DFT results

cubic Mg₄SSe₃ (Pm3̄m, no. 221), -0.8% axial strain in the [110] direction by r2SCAN (remark: without LO-TO splitting) -> maximum zone-center phonon frequency (no LO-TO splitting) 243 cm⁻¹
tetragonal Mg₄CdTe₅ (I4̄m2, no. 119) by r2SCAN (remark: without LO-TO splitting) -> maximum zone-center phonon frequency (no LO-TO splitting) 284 cm⁻¹
CaTlO6Br (P312), on the lattice of CaTlO6I by r2SCAN (remark: without LO-TO splitting) -> maximum zone-center phonon frequency (no LO-TO splitting) 613 cm⁻¹
zinc-blende SiGe (F-43m) by r2SCAN (remark: without LO-TO splitting) -> maximum zone-center phonon frequency (no LO-TO splitting) 416 cm⁻¹; vs lab value: Si0.5Ge0.5 (diamond-type random alloy, Fd-3m): highest zone-centre phonon = 490 cm⁻¹ (film, 300 K, Raman scattering)
GaInNAs (Pmn21), -1% biaxial strain in the (001) plane by r2SCAN (remark: without LO-TO splitting) -> maximum zone-center phonon frequency (no LO-TO splitting) 579 cm⁻¹
rhombohedral La₂CoGe (R3m, no. 160), cell parameters taken from La₂CoSi by PET-OMat-S (machine-learned potential) (remark: without LO-TO splitting) -> maximum zone-center phonon frequency (no LO-TO splitting) 269 cm⁻¹
tetragonal BaTiN₂ (P4/nmm, no. 129) by PET-OMAD-S (machine-learned potential) (remark: without LO-TO splitting) -> maximum zone-center phonon frequency (no LO-TO splitting) 762 cm⁻¹
triclinic Ba₃SrN₄Br₂ (P1, no. 1), cell parameters taken from Ba₃SrN₄I₂ by PET-OMat-S (machine-learned potential) (remark: without LO-TO splitting) -> maximum zone-center phonon frequency (no LO-TO splitting) 1251 cm⁻¹
rhombohedral La₂PTe (R3̄m, no. 166) by HSE06 (remark: without LO-TO splitting) -> maximum zone-center phonon frequency (no LO-TO splitting) 254 cm⁻¹
SrCa2Ga4 (Immm), +1.2% biaxial strain in the (001) plane by PET-OMAD-S (machine-learned potential) (remark: without LO-TO splitting) -> maximum zone-center phonon frequency (no LO-TO splitting) 197 cm⁻¹
trigonal MgZnSe₂ (P3m1, no. 156) by PBEsol (remark: without LO-TO splitting) -> maximum zone-center phonon frequency (no LO-TO splitting) 292 cm⁻¹
cubic KRb₂P (Fm3̄m, no. 225) by r2SCAN (remark: without LO-TO splitting) -> maximum zone-center phonon frequency (no LO-TO splitting) 129 cm⁻¹
AuCd-type MoPt, -0.5% axial strain in the [001] direction by PBEsol (remark: without LO-TO splitting) -> maximum zone-center phonon frequency (no LO-TO splitting) 230 cm⁻¹
GdAsO4 (I41/amd), +3.38% shear strain between [110] and [001] by PBE0 (remark: without LO-TO splitting) -> maximum zone-center phonon frequency (no LO-TO splitting) 897 cm⁻¹; vs lab value: unstrained GdAsO4 (I41/amd): highest zone-centre phonon = 887 cm⁻¹ (polarised Raman)
rhombohedral BaZrP₂ (R3̄m, no. 166) by PET-OMAD-S (machine-learned potential) (remark: without LO-TO splitting) -> maximum zone-center phonon frequency (no LO-TO splitting) 301 cm⁻¹
MgHgZn2S4 (R3m) by PBEsol (remark: without LO-TO splitting) -> maximum zone-center phonon frequency (no LO-TO splitting) 376 cm⁻¹
tetragonal Hg₄SSeTe₂ (I4̄2m, no. 121), -1.2% axial strain in the [110] direction by r2SCAN (remark: without LO-TO splitting) -> maximum zone-center phonon frequency (no LO-TO splitting) 231 cm⁻¹
orthorhombic Cd₄SSe₂Te (Cmmm, no. 65) by SevenNet-l3i5 (machine-learned potential) (remark: without LO-TO splitting) -> maximum zone-center phonon frequency (no LO-TO splitting) 183 cm⁻¹
MnS2 (P-3m1) by rVV10 (remark: without LO-TO splitting) -> maximum zone-center phonon frequency (no LO-TO splitting) 340 cm⁻¹; vs lab value: MnS2 (pyrite, Pa-3): highest zone-centre phonon = 480 cm⁻¹ (powder, Raman scattering in diamond anvil cell)
tetragonal MgLaRhSi₂ (I4̄m2, no. 119) by PBEsol (remark: without LO-TO splitting) -> maximum zone-center phonon frequency (no LO-TO splitting) 377 cm⁻¹
orthorhombic titanium(IV) selenide (Pbcn, no. 60), -1.6% isotropic strain within the (001) plane by PBEsol (remark: without LO-TO splitting) -> maximum zone-center phonon frequency (no LO-TO splitting) 325 cm⁻¹
Ag4CaP2 (R-3m) by PBEsol (remark: without LO-TO splitting) -> maximum zone-center phonon frequency (no LO-TO splitting) 224 cm⁻¹
monoclinic KGaSe₂ (C2/c, no. 15), +2.4% isotropic strain within the (001) plane by PBEsol (remark: without LO-TO splitting) -> maximum zone-center phonon frequency (no LO-TO splitting) 280 cm⁻¹
rhombohedral Sr₂Pd₃In (R3̄m, no. 166), cell parameters taken from Ca₂Pd₃In by PBEsol (remark: without LO-TO splitting) -> maximum zone-center phonon frequency (no LO-TO splitting) 248 cm⁻¹